First-principles data

| crystal | symmetry | system | method | remark | result | observed |
|---|---|---|---|---|---|---|
| Pt$_2$KCs$_3$H$_4$ | P$\bar{4}$m2, tetragonal | - | WC | - | heat of formation -0.41 eV per atom | - |
| Ga$_2$CoRu | P4/mmm, tetragonal | - | PET-OMat-S (machine-learned potential) | - | compression modulus 182 GPa | - |
| Zn$_3$Mg$_3$S$_4$Se$_2$ | P4mm, tetragonal | - | r2SCAN meta-GGA | - | direction-averaged hole mass m$_h$ (harmonic mean) 0.572 mₑ | - |
| AlCdCuTe$_3$ | Cm, monoclinic | - | DD-r2SCANH+SOC | - | calculated band gap E$_g$ 1.50 eV | - |
| TiNi2Sn | Fm-3m | - | DFT-LDA | - | heat of formation -0.43 eV per atom | formation enthalpy -187 kJ/mol (298 K, direct reaction calorimetry) |
| Au$_5$Pd$_3$Pt$_4$ | Cm, monoclinic | - | PET-OMAD-S (machine-learned potential) | - | polycrystalline shear modulus in the Voigt-Reuss-Hill approximation 45.51 GPa; polycrystalline Young's modulus (Hill) 127.2 GPa; largest normal-mode wavenumber at the simulation cell's Brillouin-zone center 201.7 cm-1; ΔH$_{mix}$ relative to PtPd$_2$ (P$\bar{3}$m1) and PtAu$_2$ (P$\bar{3}$m1) -31.72 meV per atom; isotropic Poisson ratio (VRH) 0.398; longitudinal sound velocity v$_l$ (polycrystalline) 3.811 km/s | - |
| Ti2NbAu | Fm-3m | - | SevenNet-0 (machine-learned potential) | - | average volume per atom 17.1 Å³ per atom | - |
| ordered Mg$_{0.5}$Zn$_{0.5}$S | P3m1, trigonal | - | r2SCAN meta-GGA | - | average volume per atom 21.1 Å³ per atom | - |
| half-Heusler SnRhTa | - | ε$_{biax}$ = +3% in the (001) plane | r2SCAN meta-GGA | - | ρ 11.08 g/cm^3; nearest-neighbor distance averaged over all atoms 2.698 Å; minimum first-shell distance around Rh 2.698 Å; maximum first-shell bond length around rhodium 2.698 Å; strain perpendicular to the (001) plane -2.716 % | - |
| CoFe$_2$ | Fd$\bar{3}$m, cubic | - | HSE06 hybrid DFT | - | density of states within about 0.2 eV of the Fermi energy 0.320 states/eV per atom; spin polarization near E$_F$ -39.51 %; highest spin magnetic moment among all atomic sites 3.006 μB | - |
| Ge3Si6C | Cm | +3% uniaxial strain along [001] | r2SCAN meta-GGA | without LO-TO splitting | top zone-centre optical mode 610 cm-1 | - |
| Cu$_2$K$_6$IBr$_3$ | C2, monoclinic | - | DFT (PBEsol) | doubtful | direction-averaged hole mass m$_h$ (harmonic mean) 2.047 mₑ | - |
| Pt$_2$Zr$_2$Sr | I4/mmm, tetragonal | - | DFT (PBEsol) | - | average volume per atom 23.2 Å³ per atom | - |
| AuV$_5$ | Cmmm, orthorhombic | - | r2SCAN meta-GGA | without LO-TO splitting | top zone-centre optical mode 295 cm-1 | - |
| SnAuAs | R3m, rhombohedral | - | PET-OMat-S (machine-learned potential) | - | average volume per atom 31.3 Å³ per atom | - |
| HfBaAs$_2$O$_8$ | C2/m, monoclinic | - | r2SCAN meta-GGA | - | average volume per atom 15.9 Å³ per atom | - |
| MnGa | Cmcm | - | PBEsol+DMFT | - | largest paramagnetic-state d-shell local moment at long times 3.133 μB; maximum instantaneous local moment of a d shell 3.381 μB | - |
| ScHBrI | R3m, rhombohedral | - | r2SCAN+D3(BJ) | - | direction-averaged hole mass m$_h$ (harmonic mean) 0.855 mₑ | - |
| HgTl$_2$SiSe$_4$ | I$\bar{4}$2m, tetragonal | shear strain of +3.6% between the [110] and [001] directions | DFT (PBEsol) | - | E$_{strain}$ 0.902 meV per atom; shearing stress (τ) 0.312 GPa | - |
| Hg3Zn4Se7 | I-4m2 | - | PET-OMAD-S (machine-learned potential) | - | softest optical mode frequency at q = 0 (negative if unstable) 22.14 cm-1; κ$_l$,avg (300 K) 1.822 W/m-K; in-plane (⊥ c) lattice thermal conductivity at 300 K 2.189 W/m-K; average lattice thermal conductivity of the isotopically pure crystal at 300 K 1.839 W/m-K | - |
| In$_2$Nb | P4/mmm, tetragonal | - | vdW-DF-C09 | - | ρλ perpendicular to the c-axis 13.81 10⁻¹⁶ Ω m²; out-of-plane (c-axis) ρλ product 53.25 10⁻¹⁶ Ω m² | - |
| AgCuAl2 | Cmme | - | r2SCAN+SOC | - | average volume per atom 14.8 Å³ per atom | - |
| SnTi$_3$ | Pm$\bar{3}$m, cubic | - | HISS | - | softest optical mode frequency at q = 0 (negative if unstable) 127.5 cm-1 | - |
| Sc$_2$SrO$_4$ | Ama2, orthorhombic | ε$_{biax}$ = +1% in the (010) plane | rigid-ion Morse (force field) | - | E$_{strain}$ 0.936 meV per atom; mean biaxial stress (tension positive) 0.812 GPa | - |